DFT results

## InGa3Al2P6 (space group P-4m2)
rSCAN results
computed E_gap: 1.71 eV

## ZrSi5C6 (space group P3m1), at the lattice parameters of TiSi5C6
optB88-vdW results
computed E_gap: 0.69 eV

## TiZnGa2 (space group P4/mmm)
PBE results
computed E_gap: 0.00 eV

## Hf3ZrO8 (space group P-4m2), ε_biax = +1.2% in the (001) plane
LDA results
computed E_gap: 4.02 eV

## laffittite (AgHgAsS3), ε_biax = +1.6% in the (010) plane
HSE06@PBE results
computed E_gap: 2.12 eV
expt.: unstrained AgHgAsS3 (Cc): band gap = 1.9 eV (powder)

## WTiS3Se (space group P3m1)
PBE results
computed E_gap: 0.00 eV

## CsInMoS4 (space group F-43m), at the lattice parameters of CsLiMoS4
vdW-DF-cx results
computed E_gap: 0.00 eV

## GeBi2Te4, sheet
PBEsol results
computed E_gap: 0.39 eV